Simulation summary

Formula; Space group; Case; Method; Remark; Result; observed
Ru₂Pt; No. 71; (001) slab, 16.3 Å slab; GGA-PBEsol; -; density of states within about 0.2 eV of the Fermi level 1.272 states/eV per atom; -
WS2; -; sheet; optB88-vdW; -; ionization energy 5.7 eV; -
AuCuSn2; P-3m1; (10-10) surface, 11.0 Å film; GGA-PBEsol; -; surface energy 0.8 J/m2; -
CdO; No. 136; -; CHGNet 0.3.0 (machine-learned potential); -; volume 18 Å³/atom; CdO (Fm-3m): volume 12.94 Å³/atom (diffraction)
CoFe; No. 166; (112̄0) slab, 6.4 Å slab; GGA-PBE; -; surface energy 2.3 J/m2; -
delta′-NbN; P63/mmc; (10-10) surface, 7.7 Å film; GGA-PBEsol; -; density of states within about 0.2 eV of the Fermi level 0.470 states/eV per atom; -
Ti₃Co₃Ge₂Si; No. 143; neutral Co antisite on the Ge site (next to 3 Co and 6 Ti), 27-atom supercell; r2SCAN+rVV10; doubtful: the average over energy may be far from the value at the Fermi level itself, and can even change the other way; density of states within about 0.4 eV of the Fermi level 0.710 states/eV per atom; -
wurtzite LiCl; -; (112̄0) slab, 11.8 Å slab; PBE+D3(BJ); -; ionization energy 7.6 eV; -
Pd; -; (111) film, about 13 Å thick; GGA-PBE; -; work function 5.2 eV; -
ferroelectric LiNbO₃; No. 161; -; HSE; -; calculated band gap 4.9 eV; optical gap 3.94 eV (ferroelectric, congruent, UV-VIS absorption)
Al₃GaN₄; No. 156; Si substituting for Ga (site 1 of 2), with 25% silicon; r²SCAN; -; "calculated widest gap near the Fermi level 2.401 eV; calculated gap between filled and empty levels 0.000 eV"; Al0.75Ga0.25N (alloy, wurtzite, P63mc): band gap 5.25 eV (film, 300 K, deep-UV photoluminescence)
6R-PbI₂; No. 166; two-dimensional crystal, 1L; r2SCAN+rVV10; -; mean electron mass 0.28 m_e; -
Nb₅TeSeS₂; No. 8; -; optB88-vdW; doubtful: it includes the strain energy of another functional's geometry; energy of mixing from Nb5Se2S2 and Nb5Te2S2 in the C2/m structure 5.483 meV/atom; -
SnGeO₄; No. 14; (001) slab, 9.8 Å slab; GGA-PBEsol; -; ionization energy 7.6 eV; -
Mg₂CdZnO₄; No. 156; (112̄0) slab, 5.0 Å slab; GGA-PBE; -; electron affinity 3.9 eV; -
V₂RuCoGe₂; No. 31; -; GGA-PBEsol; -; energy of formation -0.3 eV/atom; -
MgSn5O6; Pmm2; sheet, 2 layers; MACE-MPA-0+D3(BJ) (machine-learned potential); -; cleavage energy 0.6 J/m2; -
YAlO₃; No. 74; neutral Li interstitial, 40-atom supercell; r²SCAN; -; "net spin moment of the cell 1 μB; largest spin moment on one atom 0.266 μB"; -
TiNiGe₂; No. 31; (100) slab, 3.9 Å slab; GGA-PBEsol; -; surface energy 1.3 J/m2; -
WMoS4; C2/m; -; PBE+D3(BJ); -; "lattice constant a 24.79 Å; lattice constant b 3.151 Å; lattice constant c 5.459 Å; density 6.514 g/cm³; mean distance to the nearest neighbour 2.402 Å; β of the conventional cell 102.7 °"; -
alpha-Al₂O₃; -; H substituting for O, substitution level 1/24; GGA-PBE; -; "net spin moment of the cell 1 μB; largest spin moment on one atom 0.089 μB"; -
beta-GaS; No. 194; two-dimensional crystal, 3 monolayers; optB88-vdW; -; ionization energy 5.9 eV; GaS (P63/mmc): ionisation energy 6.5 eV
CdGeP₂ chalcopyrite; -; (110) slab, 8.1 Å slab; revPBE; -; electron affinity 4.2 eV; CdGeP2 (chalcopyrite, I-42d): electron affinity 3.98 eV
Fe₄CoNi₃; No. 65; Pt substituting for Ni (site 3 of 3), with 8.33% platinum; GGA-PBEsol; -; "density of states within about 0.4 eV of the Fermi level 1.055 states/eV per atom; spin polarisation near the Fermi level -20.39 %; net spin moment of the cell 53.56 μB; largest spin moment on one atom 2.547 μB"; -
ScNbCo₂Sb₂; No. 160; Hf substituting for Sc, substitution level 1/4; LDA; -; substitution energy 0.9 eV; -
3C-SiC; F-43m; neutral H interstitial, 54-atom cell; GGA-PBE; -; "calculated widest gap near the Fermi level 1.501 eV; calculated gap between filled and empty levels 0.000 eV"; undoped SiC (3C, F-43m): band gap 2.23 eV
InAs; -; (110) slab, thickness ≈ 9 Å, P substituted for the outermost As; GGA-PBEsol; -; ionization energy 5.1 eV; -
zinc-blende GaN; No. 216; -; GGA-PBE; -; calculated band gap 1.6 eV; band gap 3.3 eV (zincblende, 0 K)
CdIn2Se4; I-42m; (101) surface, 5.3 Å film; GGA-PBE; -; electron affinity 4.5 eV; -
spinel Y₂ZnSe₄; -; -; GGA-PBE; -; "lattice constant a 11.52 Å; density 4.863 g/cm³; mean distance to the nearest neighbour 2.622 Å; mean distance from Zn to its 4 nearest neighbours 2.527 Å"; -
BiIn2GaO6; R3; -; GGA-PBE; -; "calculated widest gap near the Fermi level 2.050 eV; calculated gap between filled and empty levels 2.050 eV"; -
Li₃Ag; No. 225; (110) slab, 11.3 Å slab; r²SCAN; -; work function 3.3 eV; -